Simulation summary

At the r2SCAN level, CoLi₆Cl₈ (Fm-3m) shows a maximum local magnetic moment of 2.61 μ_B, a μ_0M_s of 0.00 T and a min(E_non-FM) − E_FM of -2 meV per magnetic atom.

According to r2SCAN+U, MnNiDy₂O₆ (P2₁/c) (remark: 4f moments left out) has a maximum local magnetic moment of 2.70 μ_B, a μ_0M_s of 0.54 T and a min(E_non-FM) − E_FM of 13 meV per magnetic atom.

According to r2SCAN, CaMoO3 (Pnma) has a maximum local magnetic moment of 0.86 μ_B, a μ_0M_s of 0.00 T and a min(E_non-FM) − E_FM of -90 meV per magnetic atom.

According to r2SCAN, Cu₁₂Ni₅Sr₂ (R-3m) has a maximum local magnetic moment of 0.40 μ_B, a μ_0M_s of 0.05 T, an absolute DOS spin polarization at E_F of 9 % and a min(E_non-FM) − E_FM of 7 meV per magnetic atom.

According to r2SCAN, Pt₅Fe₃ (Ibam) has a maximum local magnetic moment of 3.41 μ_B, a μ_0M_s of 1.19 T, an absolute DOS spin polarization at E_F of 46 % and a min(E_non-FM) − E_FM of 83 meV per magnetic atom.

According to r2SCAN, Co₃Ta (R-3m) has a maximum local magnetic moment of 0.99 μ_B, a μ_0M_s of 0.46 T, an absolute DOS spin polarization at E_F of 91 % and a min(E_non-FM) − E_FM of 14 meV per magnetic atom.

At the r2SCAN level, BiFe₂O (P2₁/m) shows a maximum local magnetic moment of 3.46 μ_B, a μ_0M_s of 0.00 T, an absolute DOS spin polarization at E_F of 0.00 % and a min(E_non-FM) − E_FM of -45 meV per magnetic atom.

According to r2SCAN, Al₈Co₂Fe (Immm) has a maximum local magnetic moment of 1.73 μ_B, a μ_0M_s of 0.00 T, an absolute DOS spin polarization at E_F of 0.00 % and a min(E_non-FM) − E_FM of -69 meV per magnetic atom.

At the r2SCAN level, Co₁₉Pr₅B₆ (P6/mmm) (remark: 4f moments left out; the magnetic order is undecided) shows a maximum local magnetic moment of 1.94 μ_B, a μ_0M_s of 0.58 T and an absolute DOS spin polarization at E_F of 45 %. In the lab, Co19Pr5B6 (P6/mmm) shows a saturation moment per atom of 0.79 μB (saturation magnetization).

At the r2SCAN level, 2H-niobium disulphide (P6₃/mmc) shows a maximum local magnetic moment of 0.44 μ_B, a μ_0M_s of 0.00 T and a min(E_non-FM) − E_FM of -6.2 meV per magnetic atom.

According to r2SCAN, Heusler AlMnRh₂ has a maximum local magnetic moment of 3.88 μ_B, a μ_0M_s of 0.00 T, an absolute DOS spin polarization at E_F of 0.00 % and a min(E_non-FM) − E_FM of -20 meV per magnetic atom.

At the r2SCAN level, Al₂Mn₃Ge (Pmmm) shows a maximum local magnetic moment of 3.32 μ_B, a μ_0M_s of 0.00 T, an absolute DOS spin polarization at E_F of 0.00 % and a min(E_non-FM) − E_FM of -116 meV per magnetic atom.

At the r2SCAN level, C1b CoMnSb shows a maximum local magnetic moment of 3.68 μ_B, a μ_0M_s of 0.73 T, an absolute DOS spin polarization at E_F of 68 % and a min(E_non-FM) − E_FM of 9 meV per magnetic atom. Measurements on CoMnSb (F-43m) find a saturation moment per atom of 1.33 μB (C1b).

According to r2SCAN, Ga₆Fe₆Y (Immm) has a maximum local magnetic moment of 2.47 μ_B, a μ_0M_s of 0.83 T, an absolute DOS spin polarization at E_F of 46 % and a min(E_non-FM) − E_FM of 8 meV per magnetic atom. When Ga6Fe6Y (alloy, I4/mmm) is measured, the ordered moment is 1.68 μB (for Fe, 15 K, neutron powder diffraction) and the saturation moment per atom is 0.6615 μB (magnetization).

At the r2SCAN level, NbNiSr₂O₆ (Fm-3m) (remark: the magnetic order is undecided) shows a maximum local magnetic moment of 0.99 μ_B, a μ_0M_s of 0.00 T, an absolute DOS spin polarization at E_F of 0.00 % and a min(E_non-FM) − E_FM of -2 meV per magnetic atom.

According to PBE0, CrSrN₂ (P2₁/c) has a maximum local magnetic moment of 1.42 μ_B, a μ_0M_s of 0.00 T and a min(E_non-FM) − E_FM of -118 meV per magnetic atom.